Calculated properties

| Crystal | Symmetry | Case | Functional | Remark | Volume [Å³/atom] | measured |
|---|---|---|---|---|---|---|
| Li4GeCO6 | C2, monoclinic | 12 GPa | SevenNet-l3i5 (machine-learned potential) | - | 8.9 | - |
| PVO4 | Cmmm, orthorhombic | (001) biaxial strain, ε = -1.2% | PET-OMat-S (machine-learned potential) | - | 9.0 | unstrained PVO4 (Cmcm): volume 10.65 Å³/atom (diffraction) |
| 4H-ZnSe | P63mc, hexagonal | (0001) biaxial strain, ε = +3.6% | Stillinger-Weber (force field) | - | 23.7 | unstrained ZnSe (F-43m): volume 22.76 Å³/atom (diffraction) |
| NaMoSO | R3m | +2% biaxial strain in the (0001) plane | r2SCAN+D3(BJ)-ATM | - | 13.8 | - |
| Y3CH5 | P-62m, hexagonal | - | SevenNet-l3i5 (machine-learned potential) | - | 12.5 | - |
| Ce4AuCdCu2 | Pmmm, orthorhombic | - | DFT-PBE | - | 22.6 | - |
| NaMnW2O8 | P2/c, monoclinic | - | PBE+U | - | 12.4 | - |
| InBP2 | P-3m1 | - | rVV10 | - | 18.2 | - |
| TiTaNbRu3 | Pmm2, orthorhombic | - | DFT-r2SCAN | - | 15.3 | - |
| HfTaSiO6 | Imm2 | - | DFT-PBEsol | - | 9.6 | - |
| hcp Au | P63/mmc, hexagonal | - | PET-OMat-S (machine-learned potential) | - | 18.0 | volume 17.77 Å³/atom (diffraction) |
| ordered In0.25Ga0.75S | P3m1, trigonal | - | r2SCAN+rVV10+SOC | - | 22.6 | - |
| β-Sn3N4 | - | - | PET-OMAD-S (machine-learned potential) | - | 16.6 | - |
| TiCo | Pm-3m | -4.5% biaxial strain in the (001) plane | DFT (LDA) | doubtful | 12.0 | - |
| Mn2CoNi | Pmmm | - | PET-OMat-S (machine-learned potential) | - | 10.6 | - |
| alpha-Sn | Fd-3m | +1% biaxial strain in the (111) plane | GFN1-xTB (tight binding) | - | 34.8 | unstrained Sn (Fd-3m): volume 34.19 Å³/atom (diffraction) |
| Na6LiAuS4 | C2/m, monoclinic | - | DFT-PBEsol | - | 22.8 | - |
| CsCl-type PdAl | - | (110) biaxial strain, ε = +0.5% | MEAM (force field) | - | 13.3 | - |
| CaCu3Ti4O12 | Im-3, cubic | (111) biaxial strain, ε = +1.5% | DFT-PBEsol | - | 10.2 | unstrained CaCu3Ti4O12 (Im-3): volume 10.15 Å³/atom (diffraction) |
| rock-salt ScS | Fm-3m | -1% biaxial strain in the (001) plane | DFT-r2SCAN | - | 17.5 | unstrained ScS (Fm-3m): volume 17.23 Å³/atom (diffraction) |
| SnSiC2 | P63mc | - | PET-OMat-S+D3(BJ) (machine-learned potential) | - | 13.1 | - |
| Ru3Co2Ga5 | R-3m, rhombohedral | (0001) biaxial strain, ε = +1.5% | DFT-PBE | - | 13.4 | - |
| Hf7ZrN8 | P-6m2 | -2% biaxial strain in the (10-10) plane | MACE-MPA-0 (machine-learned potential) | - | 11.4 | - |
| ordered Si1.5Ge0.5C | P3m1, trigonal | - | DFT-PBE | - | 13.2 | - |
| Zn6B2C3O3 | Pmm2, orthorhombic | 3 GPa | DFT-PBE | - | 11.5 | - |
| Ag3Au2InSn2 | Pm | -2.4% uniaxial strain along [001] | DFT-r2SCAN | - | 20.6 | - |
| TiCl2 | Fm-3m, cubic | - | DFT-r2SCAN | - | 20.5 | - |
| Ba3HfTi2O9 | Pmm2, orthorhombic | (100) biaxial strain, ε = -2.4% | DFT-PBE | - | 13.4 | - |
| cubic BAs | F-43m | +0.5% biaxial strain in the (001) plane | GFN1-xTB (tight binding) | - | 13.1 | unstrained BAs (F-43m): volume 13.63 Å³/atom (diffraction) |
| MoCrO6 | Amm2 | +3.6% biaxial strain in the (001) plane | DFT-PBEsol | - | 14.2 | - |
| SrYZnTaO6 | F-43m, cubic | - | MACE-MPA-0 (machine-learned potential) | - | 12.8 | - |
| Ti2MoPtSi4 | Pm, monoclinic | 8 GPa | DFT-PBEsol | - | 14.0 | - |